Calculated properties

According to HISS, rhombohedral Mg₄Pd₅Bi₄ intermetallic (No. 160) has a near-Fermi-level density of states (DOS, window half-width ≈ 0.4 eV) of 0.288 states/eV per atom.

According to DD-RSH-CAM, rhodium substituting for calcium (Rh(Ca)) in scheelite-type CaMoO₄ (No. 88) (1 out of 8) has a calculated maximum bandgap in the neighbourhood of the Fermi energy of 5.522 eV, a calculated energy separation between the highest filled and lowest empty states of 5.522 eV, a net spin magnetisation per cell of 3 μ_B and a largest single-site spin moment (m_max) of 2.576 μ_B. In the lab, undoped CaMoO4 (I41/a) shows a band gap of 4.76 eV (single crystal, optical absorption edge).

At the GGA-PBEsol level, monoclinic TiPtCoCu intermetallic (No. 11) shows an atomic volume of 12.8 Å³/atom.

According to DFT-LDA, tetragonal chromium ruthenium silicide CrRu₅Si₄(101) surface (No. 123) (8.5 Å thick film) (remark: not the ground state; doubtful: it includes the strain energy of another functional's geometry) has a γ_surf of 3.20 J m-2.

According to HSE, the (110) surface of tetragonal AgZn₂Ga intermetallic (No. 123) (4.8 Å thick film) has a near-Fermi-level density of states (DOS, window half-width ≈ 0.2 eV) of 0.229 states/eV per atom.

According to GGA-PBEsol, orthorhombic yttrium scandium germanide YScGe₂ (No. 26) (remark: without LO-TO splitting) has a highest-frequency Γ mode without LO–TO splitting of 231 cm^-1.

According to HSE, hexagonal copper gold oxide CuAuO₂(10-10) surface (No. 194) (5.2 Å thick film) (remark: doubtful: it includes the strain energy of another functional's geometry) has a γ_surf of 0.27 J m-2.

According to v2-sregTM, Hf3TiS4 (Fmm2) has a near-Fermi-level density of states (DOS, window half-width ≈ 0.4 eV) of 0.164 states/eV per atom.

According to r²SCAN, magnesium substituting for silver (Mg(Ag)) (5-fold site) in tetragonal La₂Ag₃InAl₄ intermetallic (No. 115) (1 out of 12) has a near-Fermi-level density of states (DOS, window half-width ≈ 0.4 eV) of 0.422 states/eV per atom.

According to r²SCAN0, tetragonal francium copper fluoride FrCuF₃ (No. 140) has a calculated maximum bandgap in the neighbourhood of the Fermi energy of 3.754 eV.

At the GGA-PBEsol level, tetragonal Sc₃Rh₂Al intermetallic (No. 123) shows a ΔHf of -0.82 eV/atom.

According to rVV10, triclinic F₂O₃Te₂ (No. 2) has a calculated electronic band gap of 3.07 eV.